formula  symmetry  system  functional  remark  result  experiment
SrMn₃InAl₇Te₁₆  #1  -  HSE06  the magnetic order is undecided  magnetic moment 0.18 μB/atom  -
Chevrel-phase PrMo₆S₈  -  -  r2SCAN  4f moments left out  magnetic moment 0.00 μB/atom  -
TaMoO₄ (tantalum molybdenum oxide)  #109  -  HSE06  -  theoretical least direct gap 1.76 eV; density 7.98 g/cm³  -
RbGaSi2S6  P1  -  r2SCAN  -  magnetic moment 0.00 μB/atom  -
Sc₄Zr₉S₂₄ (scandium zirconium sulfide)  #12  (010) surface plane  r2SCAN+rVV10  -  surface energy 0.93 J/m2  -
Zr₃S₄ (zirconium sulfide)  #65  -  r2SCAN  -  shear modulus 52 GPa; Young's modulus 133 GPa  -
In2SeS2  Cc  -  r2SCAN+rVV10  -  bulk modulus 29 GPa  -
Ti₁₅Sn₄TcO₄₀ (titanium tin technetium oxide)  #2  -  r2SCAN  -  largest atomic moment 1.66 μB; magnetisation 0.00 T; lead of parallel spins over the best other order -5 meV per magnetic atom  -
orthorhombic WTe₂  -  -  r2SCAN+rVV10  -  density 9.20 g/cm³; energy above competing phases -70 meV/atom; cohesive energy 4.55 eV/atom; states at Fermi level 0.13 per eV per atom  density = 9.43 g/cm³
intermetallic ThFeAl  #189  -  r2SCAN  -  largest atomic moment 2.39 μB; magnetisation 0.00 T; size of the spin polarisation at Fermi level 0.00 %; lead of parallel spins over the best other order -94 meV per magnetic atom  -
GdHg8P15  P1  -  r2SCAN+rVV10  -  shear modulus 14 GPa; Young's modulus 38 GPa  -
BaCu₂GeSe₂S₂  #40  -  r2SCAN  -  density 4.88 g/cm³; energy above competing phases 14 meV/atom; cohesive energy 3.99 eV/atom  -
intermetallic SrPd₅  #191  -  r2SCAN  -  volume 18.6 Å³/atom  volume = 18.66 Å³/atom (diffraction)
Hf₃TaMo₄C₈ (hafnium tantalum molybdenum carbide)  #194  -  r2SCAN  -  formation energy -0.52 eV/atom  -
intermetallic CoAl₃  #12  (001) surface plane, ISPIN = 1  r2SCAN  -  surface energy 1.72 J/m2  -
K₄Cu₂Te₂S  #60  nickel at the copper position  the study of a defect (r2SCAN, along one configuration coordinate)  -  defect's Huang-Rhys factor 16.9; room-temperature width of the acceptor's emission band 0.31 eV  -
Zr₂GeSiSe₂  #115  -  r2SCAN  -  formation energy -1.19 eV/atom  -
KW₅ReAsTe₇  #1  -  r2SCAN  -  formation energy -0.15 eV/atom  -
intermetallic MgPt₄In  #139  (001) surface plane  PBEsol  -  work function 4.29 eV  -
Ni₂Al₃Si (nickel aluminum silicide)  #164  (0001) surface plane, ISPIN = 1  r2SCAN  -  surface energy 0.15 J/m2  -
BeAl₂SiO₆  #14  -  r2SCAN  -  theoretical least direct gap 5.88 eV  -
intermetallic Li₂Pd₂Zn  #139  -  r2SCAN  -  formation energy -0.45 eV/atom  -
Zn₄Be₁₂PoSe₁₅  #160  -  r2SCANh  -  theoretical band gap with spin-orbit coupling 2.74 eV; density 4.83 g/cm³; energy above competing phases 56 meV/atom  -
SiH₂S  #38  (011) surface plane  r2SCAN+rVV10  -  surface energy 0.17 J/m2  -
CdPtO₃ (cadmium platinum oxide)  #148  -  HSE06  -  volume 12.4 Å³/atom  -
SnSi₇ (tin silicide)  #186  -  r2SCAN+rVV10  -  bulk modulus 89 GPa  -
YSiTe₃  #148  -  r2SCAN+D4  -  density 4.94 g/cm³; energy above competing phases 7 meV/atom  -
LiBeB₅As  #14  -  r2SCAN+rVV10  -  magnetic moment 0.00 μB/atom  -
RhPO₄  #62  -  r2SCAN  -  magnetic moment 0.00 μB/atom  -
Zn₂SnSiAs₄  #82  (211) surface plane  r2SCAN  -  surface energy 0.80 J/m2  -
Ti4WC4N  P63/mmc  -  r2SCAN  -  bulk modulus 298 GPa  -
SiO₂  #2  -  HSE06  -  theoretical least direct gap 7.48 eV  SiO2 (P42/mnm): optical gap = 8.75 eV (single crystal, 290 K, optical absorption threshold)